Computed values

We ran PBE on Ga₅N₂PAs₂ (Cm) and found that its cell volume per atom is 17.7 Å³ per atom.

We ran PBEsol on the (11-20) facet of InAlP₂ (P3m1) (6.0-Å-thick slab) and found that its ionization potential is 5.61 eV.

We ran PBE on a neutral Mg vacancy (V_{Mg}) in rock-salt magnesium monoxide (32-atom cell, Mg-rich growth conditions) and found that its E_f is 8.21 eV.

We ran r²SCAN on the (100) surface of YRh2Ge2 (I4/mmm) (8.2 Å film) and found that its surface energy per unit area is 1.74 J/m^2.

When the (010) facet of Y₂Hf₂O₇ (yttrium hafnate) (C2/m) (4.7-Å-thick slab) is calculated with PBEsol, the surface energy per unit area is 1.34 J/m^2.

When a neutral Pt vacancy (V_{Pt}) (site 4 of 5) in Pt₅S₄Se₆ (P1) (30-atom cell, μi = μi(pure element)) is calculated with PBE+D3(BJ), the E_f is 2.90 eV.

When the (100) facet of Cu₂ZnPbS₄ (I-4) (13.9-Å-thick slab) is calculated with PBE, the WF is 5.41 eV.

When γ-MoC (P-6m2) is calculated with r²SCAN (remark: doubtful: it includes the strain energy of another functional's geometry), the heat of formation is -0.21 eV per atom. As measured, it has a formation enthalpy of -8.4 kJ/mol (simple hexagonal, 298 K).

We ran PET-OMat-S (machine-learned potential) on pyrite-type PtSb2 (Pa-3) and found that its cell volume per atom is 23.4 Å³ per atom. In the lab, it shows a volume of 22.28 Å³/atom (diffraction).

When the (11-20) facet of ZrWC₂ (P-6m2) (7.7-Å-thick slab) is calculated with MACE-MPA-0 (machine-learned potential), the surface energy per unit area is 2.89 J/m^2.

We ran LDA on a neutral H interstitial in Ba4ICl7 (Pm) (24-atom cell) and found that its maximum host-atom displacement is 0.129 Å.

We ran PBEsol on Al substituting for Si (next to 2 Ge, 3 Si and 5 W) in W3Ge2Si4 (C2/m) (1 in 12) and found that its DOS within ~0.4 eV of EF is 0.209 states/eV per atom.

When the (11-20) surface of MgSnN2 (R3m) (10.1 Å film) is calculated with LDA, the EA is 5.02 eV.

When Hf₃Si₃N₈ (Imm2) is calculated with revTPSS (remark: doubtful), the hole effective mass (harmonic mean over directions) is 2.026 m_e.

When the (110) facet of rock-salt magnesium selenide (7.8-Å-thick slab) is calculated with HSE06@PBE, the ionization potential is 5.75 eV.

When a neutral S-on-Cu antisite (10-fold site) in KCu3S2 (C2/m) (36-atom cell, from the pure elements) is calculated with TPSS (remark: doubtful: it includes the strain energy of another functional's geometry), the E_f is 1.46 eV.

We ran PBE+D3(BJ) on BiSbSe₂I₂ (Pmc2₁) and found that its unit cell dimension a is 4.158 Å, its lattice constant b is 10.46 Å, its lattice parameter c is 8.644 Å, its calculated density is 6.559 g/cc, its mean nearest-neighbour distance is 2.869 Å and its average spacing between neighboring layers is 10.46 Å.

When a neutral Te vacancy (V_{Te}) in WSeTe (P-3m1) (24 atoms per supercell) is calculated with HSE06@PBE, the calculated widest gap in the density of states around EF is 0.836 eV and the calculated HOMO-LUMO gap is 0.836 eV.

We ran PBE on a neutral Pd interstitial in PdAs2 (Pa-3) (24-atom cell, As-rich) and found that its E_f is 2.85 eV.

We ran HSEsol on BP (boron monophosphide) (Imm2) (-1.2% biaxial strain in the (110) plane) and found that its calculated widest gap in the density of states around EF is 1.758 eV and its calculated HOMO-LUMO gap is 1.758 eV. When unstrained BP (F-43m) is measured, the band gap is 2.2 eV (powder, optical spectroscopy).

When Cd₃Hg₃Se₅Te (P3m1) is calculated with PET-OMAD-S (machine-learned potential), the bulk elastic modulus is 48 GPa.

When the (110) facet of rock-salt gadolinium(III) nitride (10.4-Å-thick slab) is calculated with PBEsol, the WF is 2.38 eV.

We ran r²SCAN on a P dopant on a Si site (P_{Si}) (site 4 of 13) in Ge₃Si₁₃ (P1) (site fraction 1/26) and found that its substitutional energy is 0.29 eV.

We ran PBEsol on a neutral Sc-on-Al antisite defect (Sc_{Al}) in ScGa₂AlN₄ (P-42m) (32-atom cell, μi = μi(pure element)) and found that its E_f is -0.23 eV.

When Si₇Ge (R3) is calculated with PBEsol, the DOS within ~0.4 eV of EF is 0.120 states/eV per atom.

When a neutral Ti vacancy (V_{Ti}) (site 1 of 3) in Ti₅NbRu₆ (I4/mmm) (24-atom cell, μi = μi(pure element)) is calculated with PET-MAD-S 1.6 (machine-learned potential), the E_f is 3.56 eV.

We ran PBE on the (11-20) facet of CaGeSi (R3m) (5.9-Å-thick slab) and found that its surface energy per unit area is 0.83 J/m^2.

When PtCu₃ (C2/m) is calculated with PBEsol, the cell volume per atom is 12.4 Å³ per atom.

When InAlBAs₃ (P3m1) is calculated with PBE, the DOS within ~0.4 eV of EF is 0.070 states/eV per atom.

When a slab model of the (10-10) surface of CaGa₂ (around 8 Å in thickness) is calculated with r²SCAN, the WF is 4.62 eV.

We ran r²SCAN on a freestanding sheet of Ge₂Sb₂Se₅ (P-3m1) (thickness of 2 layers) and found that its EA is 4.57 eV.

When a freestanding sheet of Sb₂Te₃ (diantimony tritelluride) (Pnma) (thickness of 2 layers) is calculated with MS2, the ionization potential is 4.68 eV.